DFT results

## AuRhLa2C (P4/mmm)
PET-MAD-S 1.6 (machine-learned potential) results
cell volume per atom: 22.1 Å³/atom

## AuPd5Ta4 (Cmmm)
r2SCAN results
softest optical mode frequency at q = 0 (negative if unstable): 74.49 1/cm

## Ga4P2AsSb (I-42m)
PET-OMAD-S (machine-learned potential) results
bulk modulus B_0: 66 GPa

## Ga3Ag2Ba (P6/mmm)
PET-OMat-S (machine-learned potential) results
heat of formation: -0.26 eV per atom

## Zn2ZrGe (P4/mmm)
r2SCAN results
ρλ figure of merit for basal-plane transport: 12.73 10⁻¹⁶ Ω m²
c-axis resistivity–mean free path product: 14.44 10⁻¹⁶ Ω m²

## ZnTiF6 (Fm-3m)
MS-PBEl results
heat of formation: -2.90 eV per atom

## AuK2Cs3Sb2 (R-3m), +2.4% biaxial strain in the (0001) plane
optB88-vdW results
theoretical minimum vertical band gap: 1.216 eV

## ordered CdS0.75Te0.25 (Cm)
HSEsol+SOC results
cell volume per atom: 26.7 Å³/atom

## NaLaPbSeTe2 (Cmcm)
TASK results
electron band mass: 0.49 m_e

## B20 NiSi (P2_13), -1% biaxial strain in the (001) plane
MACE-MPA-0 (machine-learned potential) results
cell volume per atom: 11.1 Å³/atom
experiment: unstrained NiSi (Pnma): volume = 12.15 Å³/atom (diffraction)

## SeO3 (P2_1/c)
r2SCAN+D3(BJ)+SOC results
cell volume per atom: 14.4 Å³/atom
experiment: SeO3 (P-421c): volume = 15.32 Å³/atom (diffraction)

## In6P2As3Sb (P-4m2)
r2SCAN results
heat of formation: -0.34 eV per atom

## ordered Al0.5Ga0.5 (R-3m), on the lattice of MgGa
LDA results
electronic DOS in a window of about ±0.2 eV centered on the Fermi energy: 0.372 states/eV per atom
average band velocity magnitude at E_F: 14.04 10⁵ m/s

## Cu3Ag2 (C2/m)
LDA results
electronic DOS in a window of about ±0.4 eV centered on the Fermi energy: 0.277 states/eV per atom

## LaP2O4I (P4/mmm)
MACE-MPA-0 (machine-learned potential) results
cell volume per atom: 15.3 Å³/atom

## GaPOSeS2 (P1)
LDA results
theoretical energy band gap: 2.21 eV